Task: estimate the GGA-PBEsol result for Nb₄PbCaBa₂O₁₂ (I4/mmm).
Answer: formation energy -2.70 eV per atom

Q: What does PET-OMat-S (machine-learned potential) give for Sn₆AuCuZr₁₀ (P3̄1m)?
A: The formation energy is -0.59 eV per atom.

Q: What does MACE-MPA-0+D3(BJ) (machine-learned potential) give for Sc2GaAlO6 (R3)?
A: The formation energy is -3.17 eV per atom.

Q: What does PW91 give for Bi₂GaIn (P4₂/nmc) (remark: doubtful: it includes the strain energy of another functional's geometry)?
A: The formation energy is 0.04 eV per atom.

Q: What does SevenNet-l3i5 (machine-learned potential) give for a free-standing 2D crystal of Sn₄S₄TeSe₃?
A: The formation energy is -0.32 eV per atom.

Experimentally, LaOF (R-3m) has a formation enthalpy of -1211 kJ/mol (powder, 298 K, oxide melt drop solution calorimetry).
Q: What does SCAN give for cubic LaOF (F4̄3m) (remark: doubtful: it includes the strain energy of another functional's geometry)?
A: The formation energy is -4.20 eV per atom.

Task: estimate the r²SCAN result for NbZrHfN₃ (I4mm) (remark: doubtful: it includes the strain energy of another functional's geometry).
Answer: formation energy -1.69 eV per atom

Q: What does SevenNet-l3i5 (machine-learned potential) give for Pt2Mo-type MoNi2 (Immm)?
A: The formation energy is -0.11 eV per atom.